In experiments on KHF2 (I4/mcm), the highest zone-centre phonon is 1450 cm⁻¹ (infrared absorption between 90 and 293 K). α-KHF2 was studied in r2SCAN+rVV10 (remark: without LO-TO splitting), where its highest-frequency Γ mode without LO–TO splitting equals 1377 1/cm.
Within PET-OMat, harmonic, on a structure that the potential relaxed and DFT didn't, Be (P63/mmc) (remark: without LO-TO splitting) is found to have a highest-frequency Γ mode without LO–TO splitting of 726 1/cm.
When WSe2 (P63/mmc) is measured, the highest zone-centre phonon is 310 cm⁻¹ (resonant Raman scattering). Within BLYP, 2H-WSe2 (remark: it relaxed far from the starting structure; without LO-TO splitting) is found to have a highest-frequency Γ mode without LO–TO splitting of 281 1/cm.
When ZnCr2O4 (Fd-3m) is measured, the highest zone-centre phonon is 692 cm⁻¹ (cubic spinel, single crystal, Raman scattering). zincochromite (ZnCr2O4) was studied in revPBE+D3 (remark: without LO-TO splitting), where its highest-frequency Γ mode without LO–TO splitting equals 665 1/cm.